First-principles data

| Formula | Space group | Case | observed | Functional | Remark | Result |
|---|---|---|---|---|---|---|
| BrCs$_2$F$_6$Fe | I4/mmm, tetragonal | -1.2% uniaxial strain parallel to [110] | - | LDA+U | - | largest spin moment on one atom 4.150 μB; energy relative to the unstrained cell 0.546 meV/atom; uniaxial stress, positive in tension -0.791 GPa |
| FeI$_3$In | C2/m, monoclinic | - | - | HSE06 | - | largest spin moment on one atom 3.525 μB |
| CrTe$_4$Ti$_2$ | C2/m, monoclinic | uud state | - | HSE06 | - | largest spin moment on one atom 3.453 μB |
| AgErTe$_2$ | P$\bar{4}$2$_1$m, tetragonal | pressure: 2 GPa | - | HSE06 | - | largest spin moment on one atom 3.000 μB |
| HoNaO$_2$ | C2/m, monoclinic | P2/m ordering, 50% unlike pairs | - | PBEsol | - | largest spin moment on one atom 3.833 μB; energy relative to the R-3m order -0.036 meV/atom |
| CuV2O6 | P-1 | +1% uniaxial strain along [001] | unstrained CuV2O6 (triclinic, P-1): ordered moment = 0.7 μB (for Cu, 0 K, powder neutron diffraction with NMR extrapolation) | HSE06 | - | largest spin moment on one atom 0.769 μB |
| MnPdS$_3$Se | Cm, monoclinic | +0.8% uniaxial strain parallel to [010] | - | rSCAN | - | largest spin moment on one atom 3.199 μB |
| CsSe$_2$Ti | C2/c, monoclinic | biaxially strained by -3% in the (100) plane, cell otherwise fixed | - | LAK | - | largest spin moment on one atom 0.882 μB |
| Al$_3$CrHg$_2$O$_8$ | R$\bar{3}$m, rhombohedral | - | - | revTPSS | - | largest spin moment on one atom 2.860 μB |
| CCoFe$_2$Lu | P4/mmm, tetragonal | fixed ScFe$_2$CoC cell | - | HLE17 | doubtful: the cells may be in different spin or electronic states, so their differences needn't come from the stated change | largest spin moment on one atom 2.111 μB |
| C4H16Cl4FeN2 | P21/c | - | - | r2SCAN+D3(BJ) | - | largest spin moment on one atom 3.484 μB |
| K$_2$MnO$_8$PbV$_2$ | P$\bar{3}$m1, trigonal | - | - | HSE06 | - | largest spin moment on one atom 4.571 μB |